Simulation summary

formula, space group, theory, remark, result, observed
triclinic BaPd(IO₃)₄, P1, GGA-PBEsol, -, volume 16.1 A^3/atom, "volume 16.60 Å³/atom (293 K, diffraction)"
orthorhombic Ag₂VI₃O₁₁, Pbca, revPBE, -, formation enthalpy -0.53 eV/atom, -
schafarzikite (FeSb₂O₄), -, RPBE, the highest of several in any direction, LO phonon frequency at Γ 647 cm^-1, -
vulcanite CuTe, Pmmn, revPBE+D3, -, longitudinal wave velocity v_l 3.45 km/s; transverse acoustic velocity 1.99 km/s; Θ_D 238 K, -
orthorhombic CaCl₂, Pnnm, PBE0, -, "theoretical smallest direct band-gap energy E_g,dir 7.62 eV", "band gap 10.5 eV (single crystal, XPS and quantum yield)"
perovskite YTiO₃, -, r2SCAN+D3, without LO-TO splitting, top zone-centre optical mode 617 cm^-1, "highest zone-centre phonon 650 cm⁻¹ (single crystal, 80 K, polarized Raman scattering)"
HoCoO3, Pnma, rev-vdW-DF2, -, volume 10.2 A^3/atom, volume 10.27 Å³/atom (diffraction)
rock salt RbI, Fm3̄m, vdW-DF2, -, longitudinal wave velocity v_l 2.37 km/s; transverse acoustic velocity 1.29 km/s; Θ_D 107 K, "longitudinal speed of sound 2.245 km/s (298 K), transverse speed of sound 1.2 km/s (at 298 K), Debye temperature 103 K (from elastic constants)"